First-principles data

## ZrNi$_3$GeSi$_3$ (space group Pm)
MACE-MPA-0 (machine-learned potential) results
G$_{VRH}$: 43.98 GPa
Young's modulus (Voigt–Reuss–Hill average): 119.4 GPa
Poisson's ratio ν$_H$ in the Hill approximation: 0.357
polycrystalline longitudinal sound velocity: 5.663 km/s
transverse elastic wave velocity in the polycrystal: 2.670 km/s
Debye temperature from elastic constants: 368.8 K

## In$_4$Ga$_2$Sb$_3$As$_3$ (space group Cm)
PBEsol results
remark: doubtful: it includes the strain energy of another functional's geometry
formation energy: -0.12 eV atom⁻¹

## Li$_2$TaOsO$_6$ (space group R3), +1.2% biaxial strain in the (0001) plane
PBE results
cell parameter a: 5.232 Å
unit-cell parameter c: 13.59 Å
ρ$_{calc}$: 7.436 g cm⁻³
average nearest-neighbour interatomic distance: 1.986 Å
shortest bond length from Li to its first coordination sphere: 2.045 Å
maximum first-shell Li–neighbour separation r$_{max}$: 2.051 Å

## CdTi$_2$SnO$_6$ (space group R3), +3.6% shear strain between [0001] and [11-20]
SevenNet-0 (machine-learned potential) results
energy relative to the unstrained structure: 1.123 meV per atom
stress in shear: 0.758 GPa

## HgMgSe$_2$ (space group P3m1), P3m1 order with 25% unlike pairs
SevenNet-l3i5 (machine-learned potential) results
formation energy: -0.71 eV atom⁻¹

## K$_2$Mn$_3$GaO$_8$ (space group C2/m)
r²SCAN results
magnetic moment per atom: 0.71 μB/atom

## NiCu$_2$Ag (space group P4/mmm)
PBEsol results
remark: doubtful
D(E) averaged from about 0.2 eV below to about 0.2 eV above E$_F$: 0.503 states/eV per atom
average electron speed at the Fermi level: 5.209 10⁵ m/s

## ZrPtS$_4$ (space group P3m1)
GLLB-SC results
hole effective mass (harmonic mean over directions): 0.976 m_0

## Rb$_2$AgI$_3$ (space group P$\bar{3}$m1)
PBEsol results
formation energy: -1.14 eV atom⁻¹

## cubic barium zirconate, +1% uniaxial strain along [111]
RPBE results
volume: 15.6 A^3/atom
expt.: unstrained BaZrO3 (Pm-3m): volume = 14.73 Å³/atom (diffraction)

## PdRu3Si4 (space group Amm2)
LDA results
remark: doubtful: it includes the strain energy of another functional's geometry
formation energy: -0.50 eV atom⁻¹

## Cd$_5$Hg$_3$Te$_8$ (space group Cm)
PBE results
cell parameter a: 30.73 Å
length of lattice vector b: 4.700 Å
unit-cell parameter c: 8.117 Å
ρ$_{calc}$: 6.211 g cm⁻³
average nearest-neighbour interatomic distance: 2.869 Å
conventional unit cell angle β: 94.95 °

## PdCo3Si8 (space group Cmmm)
SevenNet-0 (machine-learned potential) results
lowest q = 0 optical phonon frequency ν$_{opt}$ (minus sign if imaginary): -32.00 cm⁻¹

## Ta$_3$Cu (space group Pm$\bar{3}$m)
PET-OMat-S (machine-learned potential) results
lowest q = 0 optical phonon frequency ν$_{opt}$ (minus sign if imaginary): 135.2 cm⁻¹

## Cd$_3$In (space group Immm), +0.8% uniaxial strain along [100]
PBEsol results
D(E) averaged from about 0.2 eV below to about 0.2 eV above E$_F$: 0.324 states/eV per atom
average electron speed at the Fermi level: 12.24 10⁵ m/s
stress along the uniaxial loading direction (positive for tension): 0.838 GPa

## zinc indium selenide (space group Aem2)
PBEsol results
volume: 26.3 A^3/atom
expt.: ZnIn2Se4 (I-4): volume = 26.60 Å³/atom (diffraction)

## WTaS$_2$Te$_2$, sheet
PBEsol results
lowest q = 0 optical phonon frequency ν$_{opt}$ (minus sign if imaginary): 76.76 cm⁻¹

## Sc$_2$AlN$_3$ (space group P$\bar{3}$m1), P-3m1 order with 17% unlike pairs
PBEsol results
formation energy: -1.77 eV atom⁻¹

## Ca2GaVO6 (space group P21/c)
PBE results
volume: 11.2 A^3/atom

## Ni$_3$GeSi$_2$ (space group P2$_1$/m)
PBEsol results
D(E) averaged from about 0.4 eV below to about 0.4 eV above E$_F$: 0.306 states/eV per atom

## Bi$_2$TeSe (space group P3m1)
revPBE+D3(BJ) results
remark: doubtful: the gap is so narrow that the bands may be crossed or inverted
computed smallest direct gap: 0.075 eV

## Na$_2$NiO$_2$ (space group Immm)
PBE results
remark: without LO-TO splitting
highest optical phonon frequency at Γ: 573 cm⁻¹

## GeSi$_5$ (space group P3m1), at 2 GPa
Tersoff (force field) results
volume: 20.0 A^3/atom

## ZrSi$_2$O$_6$ (space group C222), -1% uniaxial strain along [100]
optB88-vdW results
effective mass of electrons: 0.66 m_0

## Ti2Nb3N5 (space group P-6m2), +0.8% biaxial strain in the (0001) plane
LDA results
D(E) averaged from about 0.2 eV below to about 0.2 eV above E$_F$: 0.494 states/eV per atom
energy relative to the unstrained structure: 2.791 meV per atom
mean in-plane normal stress in the tension-positive convention: 5.785 GPa

## AuCo$_2$Sn (space group P$\bar{6}$m2), spins ferromagnetic
PBEsol results
cell parameter a: 3.995 Å
unit-cell parameter c: 4.678 Å
ρ$_{calc}$: 11.13 g cm⁻³
average nearest-neighbour interatomic distance: 2.451 Å

## A-type Y2O3 (space group P-3m1)
GW (G₀W₀@PBE) results
computed smallest direct gap: 5.800 eV
expt.: Y2O3 (Ia-3): band gap = 5.6 eV (approximate value)

## LiAg$_7$ (space group Fm$\bar{3}$m)
GFN1-xTB (tight binding) results
volume: 18.4 A^3/atom

## NbW3C2N2 (space group Pmm2), +1% biaxial strain in the (001) plane
PET-OMat-S (machine-learned potential) results
energy relative to the unstrained structure: 5.279 meV per atom
mean in-plane normal stress in the tension-positive convention: 7.823 GPa

## 3C-silicon carbide, -2% biaxial strain in the (001) plane
Tersoff (force field) results
volume: 10.1 A^3/atom
expt.: unstrained SiC (F-43m): volume = 10.35 Å³/atom (diffraction)

## MgZn$_3$Se$_4$ (space group P3m1), +3% biaxial strain in the (0001) plane
PBE results
energy relative to the unstrained structure: 12.53 meV per atom
mean in-plane normal stress in the tension-positive convention: 2.941 GPa

## Sc$_2$InN$_3$ (space group P$\bar{3}$m1)
PBE results
ρ$_{calc}$: 5.675 g cm⁻³
average nearest-neighbour interatomic distance: 2.273 Å